Computed values

Task: estimate the HSE06@PBE result for tetragonal Na₂CaOF₂ [No. 123] (-0.5% [001] uniaxial strain).
Answer: calculated lowest direct bandgap 3.759 eV

Task: estimate the DFT-r2SCAN result for monoclinic Sn₃Ge₃N₈ [No. 6].
Answer: calculated lowest direct bandgap 1.232 eV

Task: estimate the DFT-r2SCAN result for orthorhombic hafnium titanate [No. 59] (at 5 gigapascals).
Answer: calculated lowest direct bandgap 2.679 eV

Task: estimate the LDA (VWN) result for rhombohedral Ga₂TeSe [No. 160].
Answer: calculated lowest direct bandgap 0.291 eV
In experiments on GaTe0.5Se0.5 (alloy, monoclinic, C2/m), the band gap is 1.8 eV (nanostructure, photoluminescence).

Task: estimate the PBE0 result for rhombohedral Cs₆OBr₄ [No. 167] (-1.5% equibiaxial strain in (101̄0)).
Answer: calculated lowest direct bandgap 3.839 eV

Task: estimate the PBE+D3(BJ) result for hexagonal W₃MoSe₈ [No. 187] (-1% equibiaxial strain in (0001)).
Answer: calculated lowest direct bandgap 1.392 eV

Task: estimate the HSE03 result for MgSiN2 [P3m1] (on the lattice of MgGeN2).
Answer: calculated lowest direct bandgap 2.103 eV
As measured, MgSiN2 (Pna21) has a smallest direct gap of 6.35 eV (film, optical transmittance).

Task: estimate the DFT-PBEsol result for trigonal HgCd₂S₂Se [No. 156] (-1.6% equibiaxial strain in (0001)) (remark: doubtful: the gap is so narrow that the bands may be crossed or inverted).
Answer: calculated lowest direct bandgap 0.133 eV

Task: estimate the DFT-HSE06 result for hexagonal Sc₂F₃Cl₃ [No. 187].
Answer: calculated lowest direct bandgap 3.773 eV

Q: What does DFT (LDA) give for trigonal InGa₃SeS₃ [No. 156] (+1.6% (0001) biaxial strain, out-of-plane dimension fixed)?
A: The calculated lowest direct bandgap is 0.765 eV.

Task: estimate the DFT (LDA) result for WMoS2Te2 [P-6m2] (remark: doubtful: the gap is so narrow that the bands may be crossed or inverted).
Answer: calculated lowest direct bandgap 0.399 eV

Q: What does mBJ give for orthorhombic In₂SeS [No. 31] (+1.6% (001) biaxial strain, out-of-plane dimension fixed)?
A: The calculated lowest direct bandgap is 2.174 eV.

Q: What does PBE0 give for monoclinic calcium orthogermanate [No. 14] (in the unit cell of Ca₂SiO₄)?
A: The calculated lowest direct bandgap is 6.709 eV.

Task: estimate the PW91 result for rhombohedral BaAl₂ZrO₆ [No. 155].
Answer: calculated lowest direct bandgap 3.180 eV

Task: estimate the PW91 result for β-B₂HfO₅ (shear strain of +6.75% between the [001] and [010] directions).
Answer: calculated lowest direct bandgap 4.431 eV

Task: estimate the DFT-HSE06 result for trigonal GaB₂N₃ [No. 156].
Answer: calculated lowest direct bandgap 3.644 eV

Q: What does HSE06@PBE give for rhombohedral LaBiAl₂O₆ [No. 155]?
A: The calculated lowest direct bandgap is 3.929 eV.

Q: What does LAK give for Bi2VAsO8 [I-4]?
A: The calculated lowest direct bandgap is 2.903 eV.

Task: estimate the DFT (LDA) result for Cd2ZnS2Se [Imm2].
Answer: calculated lowest direct bandgap 0.621 eV

Q: What does GW (G0W0 from PBE) give for wurtzite indium(III) phosphide [No. 186]?
A: The calculated lowest direct bandgap is 0.976 eV.
In experiments on InP (wurtzite, P63mc), the band gap is 1.49 eV (nanostructure, 10 K, transient Rayleigh scattering).

Task: estimate the PBE0@PBE result for KBiHf2O6 [P4/mmm].
Answer: calculated lowest direct bandgap 4.913 eV

Task: estimate the DFT-PBE result for orthorhombic barium indate [No. 46] (+1.5% [001] uniaxial strain).
Answer: calculated lowest direct bandgap 0.967 eV
Experiment gives Ba2In2O5 (Ima2) an optical gap of 2.94 eV (at an unstated temperature, by diffuse reflectance spectroscopy, on a polycrystal).

Q: What does PW91 give for a 2D sheet of WSSe?
A: The calculated lowest direct bandgap is 1.682 eV.

Q: What does DFT-PBEsol give for BaSrZr2O6 [P4/mmm]?
A: The calculated lowest direct bandgap is 3.460 eV.